Simulation summary

crystal & symmetry & case & functional & remark & result & experimental value \\
\hline
Al$_{4}$CuRh$_{3}$ & Pmmm & Li-on-Cu substitution, 1 in 4 & PBEsol+DMFT & - & largest paramagnetic-state d-shell local moment at long times 0.056 μ_B; maximum instantaneous local moment of a d shell 1.113 μ_B & - \\
Co$_{3}$NiPd & Cmcm & - & LDA & - & net magnetic moment μ 1.18 μ_B/atom & - \\
AsGa$_{2}$P & P2$_{1}$/m & (010) slab, 9.8 Å film & HSE06 & - & EA 3.99 eV & - \\
FeMn & P$\bar{6}$m2 & (11$\bar{2}$0) slab, 4.9 Å film & PET-OMat-S (machine-learned potential) & doubtful & specific surface energy 2.74 J/m2 & - \\
Ag8In3 & C2/m & (110) surface, 3.7 Å film & HISS & - & theoretical band-gap energy 0.00 eV & - \\
Ga$_{3}$Mn & P4$_{2}$/mnm & - & r2SCAN & - & atomic volume 16.2 Å³ per atom & - \\
Ba$_{2}$Cd$_{2}$Cu$_{2}$S$_{5}$ & C2/m & Ni-on-Cu substitution, 1 in 6 & HSE06 & - & theoretical width of the largest electronic gap close to E$_{F}$ 2.270 eV; theoretical energy separation between the highest filled and lowest empty states 2.270 eV; net magnetic moment of the simulation cell (spin only) 1 μ_B; largest atomic spin magnetic moment 0.889 μ_B & undoped Ba2Cd2Cu2S5 (C2/m): band gap 2.21 eV (UV-vis diffuse reflectance) \\
CsRbCdNiF6 & F-43m, No. 216 & - & PBEsol+DMFT & not the ground state & largest paramagnetic-state d-shell local moment at long times 1.936 μ_B; maximum instantaneous local moment of a d shell 1.952 μ_B & - \\
Al$_{2}$BP$_{3}$ & Imm2 & (100) slab, 7.2 Å film & HSE12s & - & theoretical band-gap energy 1.58 eV & - \\
GeY & I4$_{1}$/amd & (001) slab, 16.0 Å film & r2SCAN & - & WF 2.58 eV & - \\
Zr2CSi & Pmn21 & (100) surface, 8.0 Å film & TM & doubtful: it includes the strain energy of another functional's geometry & specific surface energy 1.84 J/m2 & - \\
CeSF (cerium fluorosulfide) & P4/nmm & neutral F vacancy, 24-atom cell, from the pure elements & SevenNet-0 (machine-learned potential) & - & defect formation energy 5.25 eV & - \\
ZrMnP & Pnma & (010) surface, 3.6 Å film & HSE06 & doubtful: it includes the strain energy of another functional's geometry & specific surface energy 2.03 J/m2 & - \\
Hg$_{4}$Mg$_{2}$S$_{5}$Se & P1 & - & r2SCAN & - & average distance from Se to its 4 nearest neighbors 2.618 Å & - \\
Bi$_{2}$PY$_{3}$ & P$\bar{3}$m1 & (10$\bar{1}$0) slab, 3.6 Å film & PBEsol & - & average nearest-neighbor distance ⟨d$_{NN}$⟩ 2.858 Å; film thickness measured between the outermost atomic centers 3.950 Å; minimum nearest-neighbour distance 2.738 Å & - \\
La$_{6}$Sb$_{5}$Se & C2/m & Y-on-La substitution (site 1 of 2), 1 in 18 & PBEsol & - & substitutional energy 0.25 eV & - \\
Mg$_{2}$MnRh$_{3}$ & P4/mmm & neutral Mn vacancy, 24-atom cell, from the pure elements & PET-OMat-S (machine-learned potential) & - & defect formation energy 2.23 eV & - \\
Cd$_{2}$STe & P3m1 & neutral Te-on-Cd antisite (site 4 of 6), 36-atom cell, from the pure elements & r2SCAN & - & defect formation energy 2.44 eV & - \\
Li$_{2}$MgSSe$_{3}$Si & Cm & - & PBEsol & - & average distance from S to its 4 nearest neighbors 2.354 Å; average distance from Se to its 4 nearest neighbors 2.471 Å & - \\
NbW2Ge2Si4 & I4mm & - & HSE06 & - & electronic density of states near the Fermi level (within about 0.2 eV) 0.177 states/eV per atom & - \\
AgGeNiSr & P4/nmm & (100) slab, 7.9 Å film & LDA & - & WF 2.69 eV & - \\
monoclinic yttrium(III) oxide & C2/m & (001) slab, 14.0 Å film & HSE06 & - & ionization potential 3.19 eV & - \\
F$_{6}$NbV & Fm$\bar{3}$m & neutral F interstitial, 32-atom cell & r2SCAN-L & not the ground state & electronic density of states near the Fermi level (within about 0.4 eV) 0.567 states/eV per atom; spin polarization around the Fermi energy -32.46 %; net magnetic moment of the simulation cell (spin only) 9 μ_B; largest atomic spin magnetic moment 2.523 μ_B & - \\
Nb$_{2}$PdZr$_{2}$ & I4/mmm & - & rSCAN & - & electronic density of states near the Fermi level (within about 0.4 eV) 0.867 states/eV per atom & - \\
Bi2PbSnO6 & R3 & - & HSE06 & - & theoretical band-gap energy 3.24 eV & - \\
Ag$_{5}$Ti$_{2}$ & I4/mmm & - & r2SCAN+rVV10 & doubtful: it includes the strain energy of another functional's geometry & formation energy per atom -0.03 eV/atom & - \\
Al$_{2}$Ga$_{2}$Sr$_{3}$ & C2/m & Cd-on-Al substitution, 1 in 8 & PBEsol & - & substitutional energy 0.13 eV & - \\
CoSiTa$_{4}$ & I422 & (100) slab, 12.2 Å film & PBEsol & - & WF 3.76 eV & - \\
CaV$_{2}$O$_{6}$ (calcium metavanadate) & C2/m & - & revM06 & - & theoretical width of the largest electronic gap close to E$_{F}$ 6.708 eV; theoretical energy separation between the highest filled and lowest empty states 6.708 eV & - \\
Mg2SiO4 & Fd-3m & - & DD-r2SCANH & - & theoretical band-gap energy 9.05 eV & Mg2SiO4 (forsterite, Pnma): band gap 7.8 eV \\
Cd$_{11}$Eu & I4$_{1}$/amd & - & MGGAC & - & electronic density of states near the Fermi level (within about 0.4 eV) 0.536 states/eV per atom; spin polarization around the Fermi energy 58.77 %; largest atomic spin magnetic moment 6.610 μ_B & - \\
Au$_{6}$Cu$_{7}$ & R$\bar{3}$m & - & PBEsol & - & bulk elastic modulus 165 GPa & - \\